trigonal hafnium tantalum vanadium carbide (Hf₂Ta₃VC₆) (space group P3m1)
functional: r²SCAN
lattice constant a: 3.172 Å
lattice constant c: 15.39 Å
density: 12.66 g/cm³
mean distance to the nearest neighbour: 2.218 Å

rhombohedral Pb₃Ge₂SeTe₄ (space group R3m)
functional: r²SCAN
remark: doubtful: it includes the strain energy of another functional's geometry
energy of formation: -0.31 eV per atom

trigonal Ge₃S₂Se₂Te₂ (space group P3m1)
functional: rVV10
volume: 24.5 Å³ per atom

trigonal zirconium titanium platinum sulfide (ZrTiPtS₆) (space group P3m1)
functional: rVV10
lowest optical phonon at the zone centre (negative if imaginary): -40.06 cm⁻¹

monoclinic NiHf intermetallic (space group P2₁/m)
functional: AM05
energy of formation: -0.51 eV per atom
expt.: NiHf (Cmcm): formation enthalpy = -96.6 kJ/mol (298 K, direct synthesis calorimetry)

hexagonal LaTlSSe (space group P6̄m2)
functional: LDA (VWN)
calculated smallest direct gap: 2.217 eV

In2Al2N3Sb (space group Cm)
functional: SevenNet-l3i5 (machine-learned potential)
remark: without LO-TO splitting
top optical phonon: 751 cm⁻¹

BeCuGaSe3 (space group Cm)
functional: PBEsol
elastic Debye temperature: 320.6 K

trigonal gallium aluminum phosphide (GaAlP₂) (space group P3m1)
functional: PBEsol
remark: without LO-TO splitting
top optical phonon: 436 cm⁻¹

rhombohedral InGa₄P₃As₂ (space group R3m), 1.5 GPa
functional: GFN1-xTB (tight binding)
lowest optical phonon at the zone centre (negative if imaginary): 30.67 cm⁻¹

orthorhombic LaY₂C₃O₉F₃ (space group Amm2)
functional: PBEsol
volume: 11.2 Å³ per atom

CoNi2CuAl4 (space group Pmmm)
functional: r²SCAN
calculated band gap: 0.00 eV

tetragonal strontium mercury oxide (Sr₂HgO₃) (space group I4/mmm)
functional: HSE06
volume: 16.3 Å³ per atom

trigonal Bi₂O₂S (bismuth oxysulphide) (space group P3̄m1), biaxially strained by -2% in the (0001) plane
functional: SOGGA11
calculated band gap: 1.55 eV

zinc-blende boron monoarsenide
functional: r²SCAN
energy of formation: -0.11 eV per atom

Y2TiNiCu2Al3 (space group Amm2)
functional: HSE12s
calculated band gap: 0.00 eV

rhombohedral Sc₆TeS₁₂ (space group R3̄)
functional: PBEsol
density of states within about 0.4 eV of the Fermi level: 0.193 states/eV per atom

rhombohedral zinc platinum hydride (ZnPtH₆) (space group R3̄)
functional: LDA
remark: doubtful: it includes the strain energy of another functional's geometry
energy of formation: -0.03 eV per atom

tetragonal MgInZr₈Ag₂ intermetallic (space group I4/mmm)
functional: MACE-MPA-0 (machine-learned potential)
remark: without LO-TO splitting
top optical phonon: 240 cm⁻¹

orthorhombic CaO₂ (calcium dioxide) (space group Immm), biaxially strained by -0.75% in the (100) plane
functional: PET-OMat-S (machine-learned potential)
volume: 13.0 Å³ per atom

rhombohedral Ti₃Mo₃RhCu intermetallic (space group R3)
functional: LDA
density of states within about 0.2 eV of the Fermi level: 0.844 states/eV per atom

1T-HfS2 (space group P-3m1)
functional: HSE06+D3
lowest optical phonon at the zone centre (negative if imaginary): 158.6 cm⁻¹

cubic rubidium strontium cadmium chloride (Rb₂SrCdCl₆) (space group Fm3̄m)
functional: r²SCAN+D3(BJ)
remark: doubtful
hole mass (harmonic mean over directions): 1.851 m_e

YHfTiIr2 (space group F222)
functional: PET-OMat-S (machine-learned potential)
highest zone-centre vibration of the computed cell: 273.8 cm⁻¹
energy of mixing from YTi2Ir2 and YHf2Ir2 in the I4/mmm structure: 22.55 meV/atom

cubic lithium magnesium mercury phosphide (LiMgHgP) (space group F4̄3m)
functional: PBEsol
volume: 17.7 Å³ per atom

orthorhombic AgAuIn₂ intermetallic (space group Amm2)
functional: PET-OMat-S (machine-learned potential)
bulk modulus: 60 GPa

tetragonal cesium zinc bismuth arsenide (CsZn₄BiAs₂) (space group P4/mmm), 0.5 GPa
functional: optB88-vdW
volume: 25.4 Å³ per atom

In5Sb3As2 (space group C2)
functional: HISS
calculated band gap: 0.66 eV
expt.: InAs0.4Sb0.6 (alloy, F-43m): optical gap = 0.1 eV (298 K, approximate composition of gap minimum; may be raised by Moss-Burstein shift, optical absorption)

hexagonal VZn₂ intermetallic (space group P6/mmm)
functional: PBEsol
remark: not the ground state; doubtful
lowest optical phonon at the zone centre (negative if imaginary): 83.55 cm⁻¹

rhombohedral Mg₂Cd₅STe₆ (space group R3m), biaxially strained by +2.4% in the (0001) plane
functional: r²SCAN
volume: 34.2 Å³ per atom

monoclinic Ta₂Li intermetallic (space group P2₁/m)
functional: HSE06
lowest optical phonon at the zone centre (negative if imaginary): 56.32 cm⁻¹

rhombohedral Ga₃Al₂P₂Sb₃ (space group R3m), shear strain of +4.5% between the [112̄0] and [11̄00] directions
functional: r²SCAN
energy relative to the unstrained cell: 6.998 meV/atom
shear stress: 1.967 GPa